Simulation summary

## RuAl2 [I4/mmm], (001) surface, 8.4 Å film
HSE results
theoretical band-gap energy: 0.00 eV
experiment: bulk RuAl2 (Fddd): band gap 0.3 eV (polycrystal, 95% dense, Arrhenius fit of resistivity above 500 K)

## ZnSe [Cmc21]
PBE0 results
theoretical band-gap energy: 3.01 eV
experiment: ZnSe (zincblende, F-43m): band gap 2.67 eV

## InAsP2Se6 [P2_1, monoclinic]
GGA-PBEsol results
theoretical band-gap energy: 0.47 eV

## Zn7Ag5La [C2, monoclinic]
HSE results
theoretical band-gap energy: 0.00 eV